{"compound": "Al1 B1 P2", "space_group": "P-4m2", "method": "GW (G0W0 from PBE)", "calculated band gap [eV]": 1.4}
{"compound": "wurtzite ZnSe", "method": "PET-OMat-S+D3(BJ) (machine-learned potential)", "mean atomic volume [A^3/atom]": 23, "experiment": "volume = 22.39 Å³/atom (diffraction)"}
{"compound": "GaBAs2", "space_group": "P3m1", "method": "GGA-PBE", "density of states within about 0.4 eV of the Fermi energy [states/eV per atom]": 0.069}
{"compound": "B1 MgS(001) surface", "system": "7.8 Å film", "method": "DFT-LDA", "remark": "doubtful: it includes the strain energy of another functional's geometry", "surface formation energy [J/m^2]": 0.7}
{"compound": "Ge1 Pd2 Si1(100) surface", "space_group": "Pmn21", "system": "7.0 Å film", "method": "GGA-PBE", "density of states within about 0.2 eV of the Fermi energy [states/eV per atom]": 0.375}
{"compound": "Co1 Ni1 Si4", "space_group": "P4/mmm", "system": "zinc-for-cobalt substitution, 1 in 4", "method": "revPBE", "remark": "doubtful: it includes the strain energy of another functional's geometry", "energy of substitution [eV]": 3.5}
{"compound": "La1 O3 Sc1", "space_group": "P21/m", "method": "GGA-PBEsol", "ρ [g/cm³]": 4.942, "mean nearest-neighbour distance [Å]": 2.086, "length of lattice vector a [Å]": 6.110, "b [Å]": 3.986, "c-axis length [Å]": 6.661, "β (conventional cell) [°]": 106.1, "experiment": "La1 O3 Sc1 (perovskite, Pnma): density = 5.786 g/cm³ (from unit-cell volume)"}
{"compound": "chalcopyrite CdSnAs2(110) surface", "space_group": "I-42d", "system": "8.7 Å film", "method": "PET-MAD-S 1.6+D3(BJ) (machine-learned potential)", "surface formation energy [J/m^2]": 0.7}
{"compound": "Ba2 Ge1 Se2 Te2", "space_group": "P21/m", "system": "bismuth-for-tellurium substitution (site 2 of 2), 1 in 8", "method": "GGA-PBEsol", "calculated E_LUMO − E_HOMO [eV]": 0.079}
{"compound": "Mn1 Ni3", "system": "(111)-cut slab, about 8 Å thick, with Pd for the outermost Ni", "method": "GGA-PBE", "calculated band gap [eV]": 0.0}
{"compound": "Mo2SeS3", "system": "sheet", "method": "GLLB-SC", "CBM effective mass [mₑ]": 0.48}
{"compound": "Al1 Ta1(010) surface", "space_group": "Cmmm", "system": "10.5 Å film", "method": "GGA-PBE", "density of states within about 0.2 eV of the Fermi energy [states/eV per atom]": 0.601}
{"compound": "CrReO4", "space_group": "P-43m", "system": "Bi substituting for Cr, 1 in 8", "method": "GGA-PBEsol", "remark": "doubtful: the moment doesn't fit the electron count, so bands are partly filled on this k-mesh", "total magnetic moment per cell [μB]": 32.5, "max. atomic spin moment m_s [μB]": 3.014}
{"compound": "In3 Te4", "space_group": "Fd-3m", "system": "neutral interstitial carbon atom, 28-atom cell", "method": "GGA-PBE", "remark": "doubtful: the cells may differ in a second way, such as a distortion that only some of them made, so their differences needn't come from the stated change", "density of states within about 0.4 eV of the Fermi energy [states/eV per atom]": 0.242}
{"compound": "Al1 Cl4 Cr3 O4", "space_group": "Amm2", "method": "DFT-LDA", "hole eff. mass (directional harmonic avg.) [mₑ]": 0.875, "max. atomic spin moment m_s [μB]": 3.054}
{"compound": "Ni1 Si1(110) surface", "space_group": "Pmmn", "system": "4.4 Å film", "method": "DFT-LDA", "remark": "doubtful", "density of states within about 0.2 eV of the Fermi energy [states/eV per atom]": 0.352}
{"compound": "L10 NiZn(110) surface", "space_group": "P4/mmm", "system": "11.5 Å film", "method": "DFT-LDA", "E_vac − E_F [eV]": 4.4}
{"compound": "Si4 Ta1 W1(010) surface", "space_group": "Cmmm", "system": "4.0 Å film", "method": "GGA-PBE", "E_vac − E_F [eV]": 4.5}
{"compound": "H1 Se1 Y1", "space_group": "P-6m2", "system": "neutral interstitial lithium atom, 24-atom cell, from the pure elements", "method": "PET-OMat-S (machine-learned potential)", "formation energy E_f [eV]": 0.2}
{"compound": "Al4 Ga1 In1 N6", "space_group": "Pm", "method": "HSE06@PBE", "calculated band gap [eV]": 3.2}
{"compound": "Cu1 Ta3", "space_group": "Pm-3m", "method": "PET-OMAD-S (machine-learned potential)", "mean atomic volume [A^3/atom]": 16}
{"compound": "Bi2 Cl1 O4 P1 Sb2", "space_group": "Cm", "method": "GGA-PBE", "E_form [eV/atom]": -0.9}
{"compound": "Al1 Ga1 N2(010) surface", "space_group": "Pmc21", "system": "5.5 Å film", "method": "HSE06@PBE", "E_vac − E_CBM [eV]": 3.2}
{"compound": "WAl5", "space_group": "P6322", "system": "neutral W vacancy, 48-atom cell, W-rich", "method": "DFT-LDA", "remark": "doubtful", "formation energy E_f [eV]": 2.7}